Simulation summary

| Crystal | Symmetry | Case | Method | Remark | Result | expt. |
|---|---|---|---|---|---|---|
| tin(II) selenide | P21/m | - | HSE06 | - | calculated E_gap 0.94 eV | SnSe (orthorhombic distorted rock salt): band gap = 0.9 eV (300 K, indirect) |
| PrMgPO | R-3m | - | MACE-MPA-0 (machine-learned potential) | - | bulk modulus B 92 GPa | - |
| USb | P63/mmc | started as NiAs type | PET-OMat-S (machine-learned potential) | - | Hill shear modulus 25.78 GPa; E_Hill 67.78 GPa; relative energy (rocksalt phase = 0) 93.45 meV/atom; Poisson's ratio (Voigt–Reuss–Hill average) 0.315; polycrystalline longitudinal sound velocity 3.078 km s⁻¹; isotropic aggregate V_S 1.600 km s⁻¹ | - |
| NpCu4Al8 | I4/mmm | biaxial ε_∥ = +1.5%, (001) plane | PBEsol | - | (001) out-of-plane strain -0.804 % | - |
| ScCoTiSi2 | C2/m | - | LDA | - | DOS within ~0.2 eV of E_F 0.628 states/eV per atom | - |
| C4H4As8 | P21/c | at 16 GPa | r2SCAN | - | mean atomic volume 12.8 Å³ per atom | - |
| Sc3VO6 | R3 | - | MS-B86bl | - | reflectivity at 589 nm 17.04 %; refractive index at 589 nm 2.406; 589 nm extinction coefficient 0.024; refractive index at 193 nm 2.560; 193 nm extinction coefficient 1.264 | - |
| Fe3Ge | Pm-3m | +2% uniaxial strain along [001], other dimensions held | WC | - | DOS within ~0.2 eV of E_F 0.766 states/eV per atom; average band velocity magnitude at E_F 2.385 10⁵ m/s; spin polarisation near the Fermi level -62.78 %; maximum site-projected spin moment 2.163 μ_B | unstrained Fe3Ge (Pm-3m): ordered moment = 2.2 μB (for Fe, magnetization and Mossbauer spectroscopy) |
| Mg4SiGeO8 | F-43m | -0.75% biaxial strain in the (001) plane | HSE06 | - | mean atomic volume 9.6 Å³ per atom | - |
| Mg2SiO4 | P-3m1 | - | r2SCAN | - | lattice parameter a 5.925 Å; cell length c 4.774 Å; crystallographic density D_x 3.219 g/cm3; mean nearest-neighbour (NN) spacing 1.767 Å; d_min(O–first shell) 1.616 Å; maximum first-shell O–neighbour separation r_max 1.656 Å | Mg2SiO4 (forsterite, Pnma): density = 3.22 g/cm³ (theoretical density) |
| Ag4Pt4Bi | I4/mmm | - | PET-OMat-S (machine-learned potential) | - | E_f 0.02 eV per atom | - |
| niobium(II) sulfide | I41md | - | PBEsol+DMFT | - | maximum long-time d-shell magnetic moment in the paramagnetic phase 0.097 μ_B; maximum short-time (τ = 0) d-shell moment 1.707 μ_B; quasiparticle mass enhancement 1/Z 1.106 | - |
| Hg2Cd5S4Se3 | R3m | - | r2SCAN | - | calculated E_gap 0.36 eV | - |
| C16H12N2O8PtS4 | P-1 | at 8 GPa | LDA | doubtful | hole eff. mass (directional harmonic avg.) 5.045 m0 | - |
| alpha-oxygen | - | - | rVV10 | doubtful | hole eff. mass (directional harmonic avg.) 4.604 m0 | - |
| HgGeBi2 | I-42d | +1.6% uniaxial deformation along [110], cell otherwise fixed | r2SCAN | - | mean nearest-neighbour (NN) spacing 2.814 Å; d_min(Ge–first shell) 2.781 Å; maximum first-shell Ge–neighbour separation r_max 2.787 Å | - |